First-principles data

When CdHg2Te2Se [Cmc21, orthorhombic] is calculated with PET-OMAD-S (machine-learned potential), the formation energy is -0.25 eV/atom.

When sodium iridium telluride (NaIrTe2) [P63/mmc, hexagonal] ((0001) in-plane biaxial strain of -1.5%) is calculated with PBE0 (remark: without LO-TO splitting), the highest zone-center phonon frequency is 200 cm-1.

When intermetallic Sr2NiAl2Ga [P-6m2, hexagonal] is calculated with OFR2, the density of states within about 0.2 eV of the Fermi level is 0.729 states/eV per atom.

When Ca4SeTe3 [R3m, rhombohedral] is calculated with LDA, the hole mass (harmonic mean over directions) is 1.950 m_e.

We ran PET-OMat-S+D3(BJ) (machine-learned potential) on Ga5AlN2P4 [P3m1, trigonal] ((11-20) in-plane biaxial strain of +1.6%) (remark: without LO-TO splitting) and found that its highest zone-center phonon frequency is 588 cm-1.

We ran GFN1-xTB (tight binding) on Ag5BrI4 [I4/mmm, tetragonal] ((110) in-plane biaxial strain of +1%) and found that its volume is 28.5 Å³/atom.

We ran HSE06 on Ag2SiS3 [Cmc21] and found that its calculated band gap is 2.36 eV.

When hcp gold is calculated with LDA, the volume is 16.6 Å³/atom. Experiment gives it a volume of 17.77 Å³/atom (diffraction).

We ran r²SCAN on zirconium titanium arsenide (ZrTiAs2) [P-6m2, hexagonal] and found that its formation energy is -1.20 eV/atom.

We ran GGA-PBEsol on mercury lead sulfide (Hg3PbS4) [P-43m, cubic] (remark: doubtful: the cell and its end members may not have kept one structure) and found that its energy of mixing from HgS and PbS in the F-43m structure is 20.60 meV/atom.

We ran r²SCAN on HfSn2GeO8 [Imm2, orthorhombic] and found that its volume is 11.5 Å³/atom.

We ran GGA-PBEsol on KNaLiAsS4 [I-4, tetragonal] and found that its bulk modulus is 26 GPa.